Simulation summary

HSE06 predicts that Ge5Si3 (R3m) (+2.4% uniaxial strain along [11-20], other dimensions held) has a theoretical Eg of 0.9 eV.

r²SCAN+D3(BJ) gives Bi3Br2ISr6 (C2/m) (+4.5% biaxial strain in (001), no Poisson relaxation) a theoretical Eg of 1.2 eV.

LDA gives h-Al2Ti (applied [100]–[001] shear of +4.5%) a theoretical Eg of 0.0 eV.

HSE06 gives Ni3Pd (Pm-3m) (lattice fixed to that of Ni3Fe) a net magnetic moment μ of 0.7 μ_B/atom. As measured, unstrained Ni0.75Pd0.25 (alloy, Fm-3m) has a saturation moment per atom of 0.59 μB.

r2SCAN predicts that K2TeSe3 (Cc) (on the lattice of K2TeS3) has a wavenumber of the lowest-lying optical phonon at the Brillouin zone centre (negative if imaginary) of 36.75 1/cm, a mean electronic dielectric constant ε∞ of 4.769 and a long-wavelength index of refraction (isotropic average) of 2.184.

r²SCAN+rVV10 gives SSnTe7Zr3 (P3m1) an atomic volume of 30 A^3/atom.

PBEsol predicts that MnO6SnSr2 (I4/m) (biaxially strained by +2.4% in the (001) plane) has a wavenumber of the lowest-lying optical phonon at the Brillouin zone centre (negative if imaginary) of -98.57 1/cm.

optB88-vdW predicts that O6SrV2 (C2/m) has an atomic volume of 13 A^3/atom. Experimentally, O6SrV2 (Pnma) has a volume of 12.49 Å³/atom (diffraction).